Calculated properties

- tetragonal SrBi<sub>2</sub>Ta<sub>2</sub>O<sub>9</sub>, at 6 gigapascals: DFT (r2SCAN) cell volume per atom 12.9 Å³ per atom; vs observed: SrBi2Ta2O9 (I4/mmm) at ambient pressure: volume = 13.85 Å³/atom (diffraction)
- hafnium vanadium tantalum silicide Hf<sub>2</sub>VTaSi<sub>4</sub> in Pmmm: PET-OMAD-S (machine-learned potential) cell volume per atom 15.6 Å³ per atom